DFT-PBE gives ZrSnSe4 (space group P-3m1) (on the lattice of VSnSe4) a density of states within about 0.2 eV of the Fermi level of 0.149 states/eV per atom.
DFT (LDA) gives SnZr2Te6 (space group P-3m1) a density of states within about 0.2 eV of the Fermi level of 0.378 states/eV per atom.
r2SCAN+D3(BJ) predicts that fluorite-type GeO2 has a density of states within about 0.2 eV of the Fermi level of 0.026 states/eV per atom.
DFT-PBE gives Fe (space group Fm-3m) (remark: doubtful) a density of states within about 0.2 eV of the Fermi level of 1.711 states/eV per atom, a mean Fermi velocity of 3.595 10⁵ m/s, a shear modulus (Hill average) of 177.3 GPa, a Young's modulus (Hill average) of 441.0 GPa, an elastic constant C11 of 428.4 GPa and an elastic constant C12 of 215.8 GPa. Measurements on Fe (Im-3m) find a shear modulus of 80.26 GPa (298 K) and a Young's modulus of 210 GPa (welded).
DFT-PBE predicts that BaFe2P2 (space group I4/mmm) has a density of states within about 0.2 eV of the Fermi level of 0.537 states/eV per atom.
PBE+U predicts that NbTi2O6 (space group P-3m1) has a density of states within about 0.2 eV of the Fermi level of 0.540 states/eV per atom, a spin polarisation near the Fermi level of 99.00 % and a largest spin moment on one atom of 0.430 μB.
DFT-PBE predicts that RuCu3 (space group Cmmm) (on the lattice of CoCu3) (remark: doubtful) has a density of states within about 0.2 eV of the Fermi level of 0.371 states/eV per atom.
DFT-PBE gives FeNiO2 (space group P4/mmm) (-1.5% biaxial strain in the (001) plane) a density of states within about 0.2 eV of the Fermi level of 0.957 states/eV per atom, a mean Fermi velocity of 1.315 10⁵ m/s, a spin polarisation near the Fermi level of -91.29 % and a largest spin moment on one atom of 3.686 μB.
WC gives a sheet of TaSe2 (+2% uniaxial strain in its plane, at right angles to a shortest lattice vector, other dimensions held) a density of states within about 0.2 eV of the Fermi level of 0.799 states/eV per atom, an energy relative to the unstrained cell of 4.086 meV/atom and a uniaxial stress, positive in tension of 1.966 N/m.
vdW-DF2 gives RuSe2 (space group P42/mnm) a density of states within about 0.2 eV of the Fermi level of 0.702 states/eV per atom.
DFT (r2SCAN) predicts that gamma′-Ni3Al (space group Pm-3m) (at 8 GPa) has a density of states within about 0.2 eV of the Fermi level of 0.561 states/eV per atom, a mean Fermi velocity of 3.274 10⁵ m/s, a spin polarisation near the Fermi level of -62.11 % and a largest spin moment on one atom of 0.319 μB. When Ni3Al (cubic Cu3Au type (L1_2), Pm-3m) at ambient pressure is measured, the ordered moment is 0.075 μB (for Ni, magnetisation).
DFT-PBE predicts that InAuO (space group P4/mmm) has a density of states within about 0.2 eV of the Fermi level of 0.342 states/eV per atom.
RPBE predicts that Fe3Co2Ni (space group P4/mmm) has a density of states within about 0.2 eV of the Fermi level of 0.852 states/eV per atom, a spin polarisation near the Fermi level of -70.29 % and a largest spin moment on one atom of 2.813 μB.
rev-vdW-DF2 gives SnH (space group P42/mmc) a density of states within about 0.2 eV of the Fermi level of 0.279 states/eV per atom and a mean Fermi velocity of 9.386 10⁵ m/s.
DFT (r2SCAN) predicts that Cr3MnSe4 (space group P2/m) (ε_[100] = +3.6%, uniaxial) has a density of states within about 0.2 eV of the Fermi level of 0.683 states/eV per atom, a spin polarisation near the Fermi level of -20.08 % and a largest spin moment on one atom of 4.059 μB.
DFT-PBE predicts that NiCu (space group I41/amd) (remark: doubtful) has a density of states within about 0.2 eV of the Fermi level of 1.137 states/eV per atom.